First-principles data

[HSE06+D3(BJ)] Sc4SSeTe4 [Cm] (remark: doubtful: it includes the strain energy of another functional's geometry): formation enthalpy = -1.61 eV atom⁻¹
[mBEEF] Co5Ni2Ge4 [#156]: D(E) averaged from about 0.4 eV below to about 0.4 eV above EF = 0.564 states/eV per atom, spin polarisation of the electronic states near the Fermi level = -26.53 %, largest single-site spin moment (m_max) = 1.898 Bohr magnetons
[MS1] rutile TiO2 [#136]: formation enthalpy = -3.23 eV atom⁻¹; vs lab value: formation enthalpy = -218 kcal/mol (rutile, 298 K)
[SevenNet-0+D3(BJ) (machine-learned potential)] Ga6Te2Se3S [#156] (remark: without LO-TO splitting): highest optical phonon frequency at Γ = 281 cm⁻¹
[DFT-PBEsol] SrV2O4 [Cmcm]: net spin moment = 0.53 μ_B/atom
[MS-PBEl] Al3PBi2 [#123]: formation enthalpy = 0.17 eV atom⁻¹
[AM05] hcp Fe [P63/mmc]: computed bandgap energy = 0.00 eV; vs lab value: Fe (Im-3m): band gap = 0 eV (a metal, no gap)
[DFT-r2SCAN] Y2WO6 [#12]: direction-averaged hole mass mh (harmonic mean) = 2.399 mₑ
[DFT-PBEsol] PuPd2Si2 [#139]: formation enthalpy = -0.86 eV atom⁻¹
[DFT-HSE06] LiAgAl2Sn2Se8 [#44], uniaxial strain ∥ [001]: +1.5%: computed bandgap energy = 0.83 eV
[DFT-PBEsol] Fe3Co3Ni2 [#69]: net spin moment = 1.71 μ_B/atom
[r2SCAN+D3(BJ)] CSe2 [#64], under 0.5 GPa pressure: GH = 3.73 GPa, VRH Young's modulus = 9.98 GPa, Poisson's ratio (Hill) = 0.338
[SCAN+rVV10] Pd3In [Fm-3m]: D(E) averaged from about 0.2 eV below to about 0.2 eV above EF = 0.380 states/eV per atom, average band velocity magnitude at EF = 7.066 10⁵ m/s
[PET-OMat-S (machine-learned potential)] Na2SiSTe2 [#107]: lowest ω_opt(Γ) (< 0 if imaginary) = 10.97 cm⁻¹
[SevenNet-l3i5 (machine-learned potential)] NbVSi3C5 [P3m1]: elastic stiffness constant C44 = 43.89 GPa, Poisson's ratio (Hill) = 0.342, longitudinal acoustic velocity (polycrystalline average) = 8.151 km/s, vt (polycrystal) = 4.000 km/s, θD from elastic constants = 593.8 K
[r2SCAN+SOC] CaRh3Ga2 [#191]: volume per atom = 17.1 Å^3/atom
[DFT-HSE06] Ag3Al5 [#8], +2% biaxial (001) strain at constant perpendicular cell length: D(E) averaged from about 0.2 eV below to about 0.2 eV above EF = 0.260 states/eV per atom, total energy per atom referenced to zero strain = 8.749 meV/atom, average in-plane stress (σxx + σyy)/2 (tensile > 0) = 3.863 GPa
[WC] CuAu-ordered GaP0.5As0.5, (001) plane strained biaxially by -2%: volume per atom = 21.3 Å^3/atom
[rev-vdW-DF2] AsCl5 [C2/m], at 0.5 GPa: conduction-band effective mass = 0.44 mₑ
[DFT-PBEsol] Cu2HgGeSe3Te [#40]: energy relative to the ordered Cm structure = 7.347 meV/atom
[DFT-r2SCAN] ordered EuMg0.5Zn0.5Al3 [#21], (100) plane strained biaxially by +1.5% (remark: doubtful): D(E) averaged from about 0.2 eV below to about 0.2 eV above EF = 0.524 states/eV per atom
[SevenNet-l3i5 (machine-learned potential)] MgSc3Se [#63] (remark: doubtful: it relaxed to a cell whose proportions differ from the given one's by over 8%): formation enthalpy = -0.60 eV atom⁻¹
[DFT-r2SCAN] La2Cu2O5 [#55], (100) plane strained biaxially by -0.8%: volume per atom = 12.3 Å^3/atom; vs lab value: unstrained La2Cu2O5 (Pbam): volume = 12.52 Å³/atom (296 K, diffraction)
[AM05] MgSc2Fe [#123] (remark: doubtful): average band velocity magnitude at EF = 3.233 10⁵ m/s
[PBEsol+D3] NaSrHgBi [F-43m], -4.5% biaxial strain in the (001) plane, other dimensions held (remark: doubtful: the gap is so narrow that the bands may be crossed or inverted): computed bandgap energy = 0.10 eV
[HSE12s] AgCd5 [#140]: computed bandgap energy = 0.00 eV
[DFT-HSE06] BaAu5 [#191]: formation enthalpy = -0.30 eV atom⁻¹
[optB86b-vdW] AuAg4Zn4 [#139]: volume per atom = 15.9 Å^3/atom
[GLLB-SC] BeTe [F-43m], -2.4% uniaxial strain along [110]: computed bandgap energy = 2.77 eV; vs lab value: unstrained BeTe (zinc blende, F-43m): band gap = 2.8 eV (300 K, indirect, optical reflection)
[DFT-HSE06] gamma-MnS [#186], ferromagnetic alignment: largest single-site spin moment (m_max) = 4.517 Bohr magnetons; vs lab value: MnS (wurtzite, P63mc): ordered moment = 5 μB (for Mn)
[rMS-RPBEl] NbMoO5 [Pmma], on the lattice of IrMoO5: D(E) averaged from about 0.4 eV below to about 0.4 eV above EF = 0.265 states/eV per atom
[PBEsol+SOC] PuSi3 [P4/mmm]: D(E) averaged from about 0.4 eV below to about 0.4 eV above EF = 0.922 states/eV per atom, largest single-site spin moment (m_max) = 3.737 Bohr magnetons, largest single-atom μ_orb (magnitude) = 1.416 Bohr magnetons